Simulation summary

At the DFT-LDA level, Sc2GaN3 (Immm) (at 20 GPa) shows a calculated min. direct gap of 1.617 eV.

According to r2SCAN+rVV10, HfZrSe$_4$ (C2/m) (ε$_{biax}$ = +1% in the (100) plane) has a calculated min. direct gap of 0.693 eV.

At the DFT-LDA level, an atomically thin sheet of HfZrSn$_2$Se$_8$ (lattice parameters set to HfZrSn$_2$S$_8$ values) shows a calculated min. direct gap of 0.510 eV.

At the r2SCAN meta-GGA level, delafossite CuGaO$_2$ (R$\bar{3}$m) shows a calculated min. direct gap of 2.193 eV. In experiments on CuGaO2 (Pna21), the band gap is 1.47 eV (powder, diffuse reflectance absorption edge).

According to DFT (PBE), Sr2TiSnO6 (P4/mmm) (on the lattice of Ba2TiSnO6) has a calculated min. direct gap of 2.171 eV.

At the GW (G₀W₀@PBE) level, layered hexagonal ScN shows a calculated min. direct gap of 2.126 eV. Measurements on ScN (rock-salt, Fm-3m) find a smallest direct gap of 2.1 eV.

According to PBE0@PBE, InB2N3 (Amm2) has a calculated min. direct gap of 2.175 eV.

At the HSE06@PBE level, K$_2$TeOF$_4$ (Cmcm) (pressurized to 3 GPa) shows a calculated min. direct gap of 6.551 eV.

At the GW (G₀W₀@PBE) level, tetragonal PbTiO$_3$ (ε$_{biax}$ = +0.8% in the (001) plane) shows a calculated min. direct gap of 3.741 eV.

At the r2SCAN meta-GGA level, MgGeNAs (P3m1) (lattice parameters set to MgGeNSb values) shows a calculated min. direct gap of 1.095 eV.

At the GW (G₀W₀@LDA) level, tetragonal BaTiO$_3$ (P4mm) (ε$_{biax}$ = +1% in the (001) plane) shows a calculated min. direct gap of 3.654 eV. In the lab, unstrained BaTiO3 (tetragonal, P4mm) shows a smallest direct gap of 3.13 eV (single crystal, 298 K, from k^2 extrapolation, optical absorption edge).

At the DFT (PBEsol) level, Li$_2$NbBiO$_6$ (R$\bar{3}$) (ε$_{biax}$ = -3% in the (11$\bar{2}$0) plane) shows a calculated min. direct gap of 1.899 eV.